First-principles data

HSE06 run on tetragonal K4Mg4SbAs3 in I4mm finished: calculated bandgap energy = 1.96 eV
GGA-PBEsol run on orthorhombic RePtS2Te2(110) surface in Imm2, 5.1 Å thick finished: surface energy σ = 0.42 J/m2
r²SCAN run on monoclinic Os4Cd3Si3(100) surface in C2/m, 14.0 Å thick finished: density of states within about 0.2 eV of the Fermi energy = 0.674 states/eV per atom
SevenNet-0+D3(BJ) (machine-learned potential) run on trigonal B2AsSb(11-20) surface in P3m1, 3.6 Å thick finished: surface energy σ = 1.17 J/m2
HSE06 run on monoclinic HfZrS4 in P2/m, freestanding sheet, 2-layer finished: E_vac − E_CBM = 5.08 eV
LDA run on wurtzite CdS in P6_3mc finished: mean atomic volume = 24.2 Å³ per atom; vs experimental value: volume = 25.12 Å³/atom (diffraction)
r²SCAN run on orthorhombic Ti2SiGe in Pmn2_1 finished: density of states within about 0.2 eV of the Fermi energy = 0.282 states/eV per atom
LDA run on InGaZnO4 in R3m, (11-20) surface, 8.4 Å film finished: calculated direct gap E_g,dir = 1.426 eV; vs experimental value: bulk InGaZnO4 (R-3m): band gap = 3.27 eV (powder, optical gap)
GGA-PBEsol run on SiGe7 in P-43m, neutral Si vacancy, 32-atom cell finished: mean outward relaxation of the nearest neighbours around the defect = -0.411 Å, largest atomic shift in the host crystal = 0.411 Å
PET-OMAD-S (machine-learned potential) run on tetragonal Li2AlGaC2 in P-4m2 finished: energy of mixing ΔE_mix (reference states: LiGaC and LiAlC, both in space group F-43m) = 0.294 meV atom⁻¹
PET-MAD-S 1.6 (machine-learned potential) run on monoclinic Y2ScInN4 in Cm finished: mean atomic volume = 13.4 Å³ per atom
GGA-PBEsol run on orthorhombic Y2PBrCl2 in Pmmm finished: E_f = -1.73 eV per atom
PET-MAD-S 1.6+D3(BJ) (machine-learned potential) run on Cd4Te3Se in P-43m finished: E_f = -0.58 eV per atom
HSE06 run on trigonal Sr2PH(11-20) surface in P3m1, 8.8 Å thick finished: calculated direct gap E_g,dir = 1.894 eV
GGA-PBEsol run on trigonal Cs4Au6S5 in P31m, neutral cesium monovacancy (13-fold site), 30-atom supercell finished: net spin magnetic moment per cell = 1 μ_B, largest atomic spin magnetic moment = 0.113 μ_B
GGA-PBE run on zinc-blende SnC(110) surface in F-43m, H-passivated thin film, t = 7.1 Å finished: ionisation energy = 4.51 eV
GGA-PBEsol run on orthorhombic SiO2 in Ima2, nitrogen atom occupying an oxygen lattice site (site 3 of 3), doped with 6.25% nitrogen finished: cell length a = 9.955 Å, b lattice parameter = 8.568 Å, c-axis length = 5.115 Å, ⟨d⟩ from the doped site to its 2 NNs = 1.699 Å, relative change in mean atomic volume = 0.630 %
LDA run on orthorhombic SnSi5(010) surface in Imm2, H-passivated thin film, t = 5.9 Å finished: ionisation energy = 4.42 eV
AM05 run on cubic YCu in Pm-3m finished: bulk modulus B_0 = 84 GPa; vs experimental value: bulk modulus = 70.5 GPa (single crystal, from single-crystal elastic constants)
GGA-PBEsol run on cubic BSb(110) surface, 5.6 Å thick (remark: doubtful: it includes the strain energy of another functional's geometry) finished: surface energy σ = 1.38 J/m2
LDA run on Zn2SeTe in R3m finished: calculated largest energy gap near the Fermi level = 0.354 eV, calculated E_gap (HOMO-LUMO) = 0.354 eV; vs experimental value: ZnSe0.5Te0.5 (alloy, F-43m): band gap = 2.3 eV
MACE-MPA-0 (machine-learned potential) run on rhombohedral In3Ga2Al2As7 in R3m finished: C44 = 21.24 GPa, Poisson's ratio (Voigt–Reuss–Hill average) = 0.314, theoretical Vickers hardness (H_v, empirical model) = 3.720 GPa
GGA-PBE run on trigonal Nb3VC2(11-20) surface in P3m1, 7.7 Å thick finished: work function = 3.39 eV
r²SCAN run on ScH2Cl in P6/mmm finished: density of states within about 0.2 eV of the Fermi energy = 0.063 states/eV per atom